Within OFR2, MnIr5Al4 (space group P4/mmm) is found to have a net spin moment of 0.44 μ_B/atom. In the lab, unstrained Fe3Al (Fm-3m) shows a saturation moment per atom of 1.3 μB. D03 Fe3Al (under biaxial strain of +1% in the (111) plane) was studied in DFT-PBEsol, where its net spin moment equals 1.47 μ_B/atom. Within DFT-HSE06, Ba3FeTa2O9 (space group P-3m1) (-1.5% biaxial strain in the (0001) plane) is found to have a net spin moment of 0.27 μ_B/atom. Within DFT-r2SCAN, Gd3NbO7 (space group C2221) (+3% shear strain between [010] and [100]) is found to have a net spin moment of 1.91 μ_B/atom. Within DFT-r2SCAN, VZn3 (space group P63/mmc) (constrained to the VAu3 lattice) is found to have a net spin moment of 0.00 μ_B/atom. Within DFT-r2SCAN, Pt4NiAg (space group P4/mmm) (magnetic ordering: ferromagnetic) is found to have a net spin moment of 0.31 μ_B/atom. Within HSE12, PuNTe (space group P4/nmm) is found to have a net spin moment of 1.18 μ_B/atom. Within DFT (LDA), Ni3Pt4Cu (space group P4/mmm) is found to have a net spin moment of 0.31 μ_B/atom. Au2MnSiSe4 (space group I-42m) was studied in DFT-PBEsol, where its net spin moment equals 0.62 μ_B/atom. Within DFT-r2SCAN, K2MnBr4 (space group I4/mmm) (remark: not the ground state) is found to have a net spin moment of 0.71 μ_B/atom. Within DFT-r2SCAN, C4H12CuN2O4 (space group P21/c) is found to have a net spin moment of 0.04 μ_B/atom. Pt3Ni5 (space group R3m) (magnetic ordering: ferromagnetic) was studied in DFT-r2SCAN, where its net spin moment equals 0.63 μ_B/atom. Ta3Co7RuAl (space group P3m1) was studied in DFT (LDA), where its net spin moment equals 0.15 μ_B/atom. Within PBEsol+SOC, Cr2MoAu12 (space group I4/m) is found to have a net spin moment of 0.52 μ_B/atom. MnB4 (space group Immm) was studied in DFT-PBEsol, where its net spin moment equals 0.11 μ_B/atom. Hf2SnV2Se10 (space group P-3m1) was studied in DFT-r2SCAN, where its net spin moment equals 0.15 μ_B/atom. CrPd6Zn (space group P4/mmm) (collinear up-up-down state) was studied in AM05, where its net spin moment equals 0.08 μ_B/atom. Experimentally, unstrained MnCo2Ge (Fm-3m) has a saturation moment per atom of 1.232 μB. Within PBEsol+SOC, L21 MnCo2Ge (under biaxial strain of +1.5% in the (001) plane) is found to have a net spin moment of 1.25 μ_B/atom. Within SCAN, YCr2Ge2 (space group I4/mmm) is found to have a net spin moment of 0.00 μ_B/atom. Within PBEsol+SOC, MnGa2SbO8 (space group Cmmm) is found to have a net spin moment of 0.17 μ_B/atom. Within DFT (LDA), CoPtNiGa (space group P4/nmm) is found to have a net spin moment of 0.38 μ_B/atom. Within WC, 2H-CuCrO2 (up-up-down-down spin configuration) is found to have a net spin moment of 0.00 μ_B/atom. CsMnFeO6 (space group P-31m) was studied in BEEF-vdW (remark: not the ground state; doubtful), where its net spin moment equals 0.43 μ_B/atom. TiNb3S4Se4 (space group P3m1) (1.5 GPa) was studied in rVV10, where its net spin moment equals 0.11 μ_B/atom. La2CrCu3P4 (space group P-4m2) was studied in TPSS (remark: doubtful: the run may have ended in a false, metastable or unconverged electronic or spin state), where its net spin moment equals 0.01 μ_B/atom. Fe4Pt4Ni (space group I4/mmm) (8 GPa) was studied in DFT-HSE06, where its net spin moment equals 1.73 μ_B/atom. Within TASK, TiMoVO6 (space group P-31c) is found to have a net spin moment of 0.33 μ_B/atom. Y2CoRu2 (space group Immm) was studied in DFT-r2SCAN, where its net spin moment equals 0.32 μ_B/atom. Within MS2, V3Cr3RhGa (space group R3) (on the lattice of V3Mo3RhGa) (remark: doubtful) is found to have a net spin moment of 0.36 μ_B/atom. Within DFT-PBEsol, Ce2Ru2Al2C (space group C2/m) (-1.5% [100] uniaxial strain, lateral dimensions fixed) is found to have a net spin moment of 0.12 μ_B/atom. Within DFT-PBEsol, IrNi7 (space group Fm-3m) (+3% [001] uniaxial strain, lateral dimensions fixed) is found to have a net spin moment of 0.55 μ_B/atom. Mn5In (space group Cmmm) (-1% uniaxial strain parallel to [010]) was studied in DFT-PBEsol, where its net spin moment equals 0.54 μ_B/atom.